DFT results

## lutetium vanadium oxide LuVO$_{4}$ (space group No. 15), Ir replacing vanadium, 1/4 substitution
HSE06 results
computed maximum gap around the Fermi energy: 1.839 eV
computed ε(lowest unoccupied) − ε(highest occupied): 1.839 eV
net spin magnetic moment per cell: 2 Bohr magnetons
largest atomic spin magnetic moment: 1.159 Bohr magnetons
experimental value: undoped LuVO4 (I41/amd): band gap 3.8 eV (single crystal)

## potassium sodium zinc oxide KNaZn$_{3}$O$_{4}$ (space group No. 8), neutral O vacancy (next to 1 Na and 3 Zn), 27 atoms/cell
HSE06 results
computed maximum gap around the Fermi energy: 2.891 eV
computed ε(lowest unoccupied) − ε(highest occupied): 2.891 eV

## Sn$_{2}$Ge$_{2}$STe$_{3}$ (space group No. 160), neutral Te vacancy (next to 6 Ge), 32 atoms/cell
r²SCAN results
computed maximum gap around the Fermi energy: 0.478 eV
computed ε(lowest unoccupied) − ε(highest occupied): 0.478 eV

## Li4NbFe3O12 (space group P2), neutral Li vacancy (site 4 of 4), 40-atom cell
HSE06 results
remark: not the ground state
computed maximum gap around the Fermi energy: 0.578 eV
computed ε(lowest unoccupied) − ε(highest occupied): 0.578 eV
net spin magnetic moment per cell: 19 Bohr magnetons
largest atomic spin magnetic moment: 2.703 Bohr magnetons

## iridium nitride IrN$_{2}$ (space group No. 14), Nb replacing Ir, 6.25% Nb doping
PBEsol results
computed maximum gap around the Fermi energy: 0.297 eV
computed ε(lowest unoccupied) − ε(highest occupied): 0.297 eV

## scandium indium selenide ScInSe$_{2}$ (space group No. 160), P replacing Se (site 2 of 2), 1/14 substitution
HSE06 results
computed maximum gap around the Fermi energy: 0.420 eV
computed ε(lowest unoccupied) − ε(highest occupied): 0.000 eV

## UBaSi$_{2}$O$_{8}$ (space group No. 63), neutral O vacancy (site 2 of 5), 24 atoms/cell
HSE06 results
computed maximum gap around the Fermi energy: 2.261 eV
computed ε(lowest unoccupied) − ε(highest occupied): 0.482 eV
net spin magnetic moment per cell: 2 Bohr magnetons

## rhombohedral Bi2Se3 (space group R-3m), Y substituting for Bi, 1 in 14
evGW0@r2SCAN results
computed maximum gap around the Fermi energy: 1.020 eV
computed ε(lowest unoccupied) − ε(highest occupied): 1.020 eV
experimental value: undoped Bi2Se3 (quintuple-layer structure, R-3m): band gap 0.3 eV (ARPES)